First-principles data

We ran MACE-MPA-0 (machine-learned potential) on L10 PtPd in P4/mmm (-0.5% biaxial strain in the (001) plane) and found that its cell volume per atom is 15.4 A^3/atom.
When BaHfS3 in #156 is calculated with r2SCAN, the cell volume per atom is 25.3 A^3/atom.
When Mg2LaTaO6 in R-3 (-1% biaxial strain in the (0001) plane) is calculated with PBEsol, the cell volume per atom is 12.6 A^3/atom.
We ran PET-OMat-S (machine-learned potential) on MnCoAlSi in #216 (+0.75% uniaxial strain parallel to [111]) and found that its cell volume per atom is 11.2 A^3/atom.
When BC8 Ge (ε_biax = +3% in the (110) plane) is calculated with r2SCAN, the cell volume per atom is 22.1 A^3/atom. When unstrained Ge (Fd-3m) is measured, the volume is 22.63 Å³/atom (298 K, diffraction).
When Au2SiP2 in #63 is calculated with r2SCAN, the cell volume per atom is 19.7 A^3/atom.
We ran PET-OMat-S (machine-learned potential) on Al2NP in #156 (ε_biax = +2% in the (0001) plane) and found that its cell volume per atom is 15.7 A^3/atom.
We ran PBEsol on In10SbP3As6 in #1 and found that its cell volume per atom is 28.0 A^3/atom.
We ran LAK on TaMoN2 in P-3m1 (+1.6% biaxial strain in the (10-10) plane) and found that its cell volume per atom is 10.9 A^3/atom.
We ran PBEsol on InBBi2 in #160 and found that its cell volume per atom is 26.5 A^3/atom.
We ran r2SCAN on LaBiAl2O6 in I-42m and found that its cell volume per atom is 10.8 A^3/atom.
We ran PBEsol on B2 RuAl in Pm-3m and found that its cell volume per atom is 13.2 A^3/atom. In the lab, it shows a volume of 13.39 Å³/atom (diffraction).
We ran rev-vdW-DF2 on SnWSe4 in P2/m (at 2 GPa) and found that its cell volume per atom is 22.9 A^3/atom.
When Cu4InGa3O8 in #12 (ε_biax = +1.6% in the (001) plane) is calculated with MACE-MPA-0 (machine-learned potential), the cell volume per atom is 12.4 A^3/atom.
We ran rigid-ion Morse (force field) on Mg4SnSiO8 in #216 (ε_biax = +1.5% in the (001) plane) and found that its cell volume per atom is 10.9 A^3/atom.
We ran PBE on LuTl3 in #221 and found that its cell volume per atom is 26.9 A^3/atom. Experiment gives it a volume of 24.94 Å³/atom (diffraction).
We ran MACE-MPA-0 (machine-learned potential) on PdTe2 in #164 and found that its cell volume per atom is 25.4 A^3/atom. Experimentally, it has a volume of 23.90 Å³/atom (113 K, diffraction).
When Sn4Ge3Si5 in Cm (+1% biaxial strain in the (010) plane) is calculated with PET-OMAD-S (machine-learned potential), the cell volume per atom is 27.7 A^3/atom.
We ran PBE on δ3-MoN (+1% uniaxial strain parallel to [0001]) and found that its cell volume per atom is 10.1 A^3/atom. Experimentally, unstrained MoN (P63mc) has a volume of 10.01 Å³/atom (diffraction).
When W3Pt in #65 (under 4.5 GPa) is calculated with EAM (force field) (remark: doubtful: it relaxed to a cell whose proportions differ from the given one's by over 8%), the cell volume per atom is 15.7 A^3/atom.
When GaB3N2P2 in #44 (ε_biax = -0.8% in the (010) plane) is calculated with LDA, the cell volume per atom is 13.7 A^3/atom.
We ran PBE+D3(BJ) on InGa3TeSe3 in #156 (ε_biax = +2% in the (0001) plane) and found that its cell volume per atom is 27.6 A^3/atom.
When Pt2SSe2Te in #6 (ε_biax = -1.2% in the (100) plane) is calculated with PBE+D3(BJ), the cell volume per atom is 20.3 A^3/atom.
When MgHgSeTe in #160 is calculated with PET-OMat-S (machine-learned potential), the cell volume per atom is 31.9 A^3/atom.